| compound | symmetry | case | theory | theoretical bandgap energy [eV] | experimental value |
|---|---|---|---|---|---|
| tetragonal CdY2Ag | No. 123 | (001) in-plane biaxial strain of -2.4% | HISS | 0.00 | - |
| hexagonal WSe2 | No. 186 | - | HISS | 1.63 | WSe2 (layered bulk crystal, P63/mmc): band gap = 1.32 eV (scanning tunnelling spectroscopy) |